DFT results

| Compound | Symmetry | System | Method | Remark | Cell volume per atom [Å3/atom] | experiment |
|---|---|---|---|---|---|---|
| SnSc$_4$Sb$_2$Se | I-42m | - | r²SCAN | - | 33.9 | - |
| TiHfSe$_4$ | C2/c | - | r2SCAN+D3(BJ) | - | 23.5 | - |
| Ga$_5$AsSb$_4$ | I-4 | - | GGA-PBEsol | - | 27.2 | - |
| GaSnNi$_4$Ti$_2$ | P4/mmm | - | LDA | - | 12.9 | - |
| AlInSbAs | Pmm2 | - | GGA-PBEsol | - | 28.5 | - |
| BaPbTeO6 | P312 | - | MACE-MPA-0 (machine-learned potential) | - | 17.4 | - |
| Zn$_2$Hg$_2$S$_3$Te | R3m | biaxial ε$_∥$ = -0.5%, (11-20) plane | SOGGA | - | 23.8 | - |
| Sr4PBiO | I4mm | - | LDA | - | 27.7 | - |
| BiTe | P4/mmm | - | r²SCAN | - | 33.6 | BiTe (P-3m1): volume 33.89 Å³/atom (diffraction) |
| Sb2O3 | P63mc | - | PET-OMAD-S (machine-learned potential) | - | 13.7 | Sb2O3 (Fd-3m): volume 17.10 Å³/atom (diffraction) |
| fct FePt | - | biaxial ε$_∥$ = +0.8%, (001) plane | MEAM (force field) | not the ground state | 13.4 | unstrained FePt (P4/mmm): volume 13.70 Å³/atom (diffraction) |
| Zn$_2$Cu$_3$Cd$_3$Ba$_8$ | P1 | - | HSE | - | 38.0 | - |